{"compound": "In8PAs7", "space_group": "R3m", "method": "DFT (PBEsol)", "remark": "without LO-TO splitting", "highest zone-center phonon frequency [cm-1]": 309}
{"compound": "wurtz-stannite Ag₂ZnSiS₄", "method": "DFT (PBEsol)", "lowest optical phonon at the zone centre (negative if imaginary) [cm⁻¹]": 36.20, "mean electronic relative permittivity": 6.811, "long-wavelength refractive index (mean over directions)": 2.610}
{"compound": "As1 Ir2 Sb1 Se2", "space_group": "P2₁", "system": "-1.5% [001] uniaxial strain", "method": "DFT (PBEsol)", "static dielectric constant": 23.1}
{"compound": "As1 K1 Na1 Rb1", "space_group": "P6₃mc", "method": "rSCAN", "volume [Å³/atom]": 34.3}
{"compound": "Mo2 Pt1 W1", "space_group": "P4₂/mmc", "method": "DFT (PBEsol)", "lowest optical phonon at the zone centre (negative if imaginary) [cm⁻¹]": 89.14}
{"compound": "Sn3Si7", "space_group": "I-4m2", "system": "-0.5% biaxial strain in the (001) plane", "method": "DFT (PBEsol)", "volume [Å³/atom]": 23.6}
{"compound": "CrB-type tungsten monoboride", "system": "uniaxial strain ∥ [010]: +2.4%, transverse dimensions constant", "method": "DFT (PBEsol)", "remark": "without LO-TO splitting", "highest zone-center phonon frequency [cm-1]": 678}
{"compound": "C2 W1 Zr1", "space_group": "P-6", "method": "HSE06 hybrid DFT", "formation energy [eV/atom]": 0.01}
{"compound": "Mo1 N4 Si2 V1", "space_group": "P3m1", "method": "DFT (PBEsol)", "density of states within about 0.2 eV of the Fermi level [states/eV per atom]": 0.315}
{"compound": "CO2", "space_group": "Pnma", "method": "rVV10", "volume [Å³/atom]": 14.0, "experiment": "CO2 (Pa-3): volume = 14.82 Å³/atom (150 K, diffraction)"}
{"compound": "Br3 Cl1 V1", "space_group": "Pmn2₁", "system": "P = 4 GPa", "method": "PBEsol+SOC", "net magnetic moment [μB/atom]": 0.20}
{"compound": "PdCu2Sn4", "space_group": "R-3m", "method": "DFT (PBEsol)", "volume [Å³/atom]": 20.0}
{"compound": "Pb2InTaO6", "space_group": "P4/mmm", "method": "MACE-MPA-0 (machine-learned potential)", "remark": "without LO-TO splitting", "highest zone-center phonon frequency [cm-1]": 738}
{"compound": "Mo1 W3", "space_group": "Pm-3n", "method": "MS2", "calculated band gap [eV]": 0.00}
{"compound": "Al1 Ga3 N2 Sb2", "space_group": "R3m", "method": "DFT (PBEsol)", "remark": "doubtful", "density of states within about 0.2 eV of the Fermi level [states/eV per atom]": 0.332}
{"compound": "β-molybdenum monoboride", "space_group": "Cmcm", "method": "HLE17", "density of states within about 0.2 eV of the Fermi level [states/eV per atom]": 0.476, "mean Fermi velocity [10⁵ m/s]": 5.383}